First-principles data

Q: What does PET-MAD-S 1.6 (machine-learned potential) give for F6GaNaSr (P312)?
A: The shear modulus (Hill average) is 23.83 GPa, the Young's modulus (Hill average) is 63.13 GPa, the elastic constant C11 is 93.22 GPa, the elastic constant C12 is 52.24 GPa, the elastic constant C13 is 45.94 GPa and the elastic constant C33 is 72.74 GPa.

Task: estimate the r2SCAN result for BaPt5 (P6/mmm).
Answer: density 15.89 g/cm³, mean distance to the nearest neighbour 2.779 Å, lattice constant a 5.582 Å, lattice constant c 4.309 Å and mean distance from the Pt site to its first shell of neighbours 2.724 Å
As measured, BaPt5 (P6/mmm) has a density of 16.21 g/cm³ (CaCu5 type, X-ray density, X-ray powder diffraction) and a = 5.505, c = 4.342 Å (CaCu5 type, quenched high-temperature phase).

Task: estimate the r2SCAN+D3(BJ) result for tungstenite (S2W) (P63/mmc) ([11-20]–[0001] shear strain: +2.25%).
Answer: energy relative to the unstrained cell 0.475 meV/atom and shear stress 0.371 GPa

Task: estimate the PBEsol result for MnPd2In (Fm-3m) (-0.75% biaxial strain in the (001) plane).
Answer: density of states within about 0.2 eV of the Fermi level 0.478 states/eV per atom, mean Fermi velocity 6.925 10⁵ m/s, spin polarisation near the Fermi level -22.47 %, largest spin moment on one atom 3.956 μB, energy relative to the unstrained cell 0.356 meV/atom and mean in-plane stress, positive in tension -0.205 GPa
As measured, unstrained MnPd2In (Fm-3m) has an ordered moment of 4.3 μB (powder, for Mn, neutron diffraction).

Task: estimate the HSE06 result for Ag2CaGa (R-3m).
Answer: energy of formation -0.25 eV per atom

Q: What does HSE06 give for CS2Y4 (Cmmm)?
A: The density of states within about 0.2 eV of the Fermi level is 0.373 states/eV per atom.

Task: estimate the PBEsol result for NaSeTeY (I212121).
Answer: lowest optical phonon at the zone centre (negative if imaginary) 52.01 cm⁻¹, mean electronic relative permittivity 6.285 and long-wavelength refractive index (mean over directions) 2.507

Q: What does r2SCAN give for AlTi2W (P4/mmm)?
A: The density of states within about 0.2 eV of the Fermi level is 0.552 states/eV per atom, the mean Fermi velocity is 4.196 10⁵ m/s, the shear modulus (Hill average) is 78.74 GPa, the Young's modulus (Hill average) is 201.7 GPa, the elastic constant C11 is 247.2 GPa and the elastic constant C12 is 122.9 GPa.

Task: estimate the PET-OMat-S+D3(BJ) (machine-learned potential) result for Al2Ba3O9W (P-3m1).
Answer: elastic constant C44 52.74 GPa, Poisson's ratio (Hill average) 0.317, longitudinal speed of sound in a polycrystal 5.612 km/s, transverse speed of sound in a polycrystal 2.904 km/s and elastic Debye temperature 415.6 K

Q: What does r2SCAN give for S3Sc2 (R-3) (pressure: 0.5 GPa)?
A: The lowest optical phonon at the zone centre (negative if imaginary) is 131.4 cm⁻¹, the mean electronic relative permittivity is 6.991, the long-wavelength refractive index (mean over directions) is 2.644 and the birefringence (extraordinary less ordinary index) is -0.122.

Task: estimate the r2SCAN+D3(BJ)+SOC result for AlGa2In2Sb5 (R3m).
Answer: energy of formation -0.19 eV per atom

Task: estimate the HSE06 result for ordered Ir2Ge0.5Si0.5 (P4mm) (remark: without LO-TO splitting).
Answer: top optical phonon 492 cm⁻¹

Task: estimate the PBEsol result for PRbSSe2 (Immm) (remark: without LO-TO splitting).
Answer: top optical phonon 508 cm⁻¹

Q: What does r2SCAN give for Al2C4MoTi5 (P-3m1)?
A: The resistivity at 300 K is 35.6 μΩ cm.

Task: estimate the r2SCAN result for AlCuMg (I4mm) (with the lattice vectors of MgZnAl).
Answer: computed band gap 0.00 eV

Task: estimate the HSE06 result for MgNb2Ti (P4/mmm) (with the lattice vectors of MgZr2Ti) (remark: without LO-TO splitting).
Answer: top optical phonon 260 cm⁻¹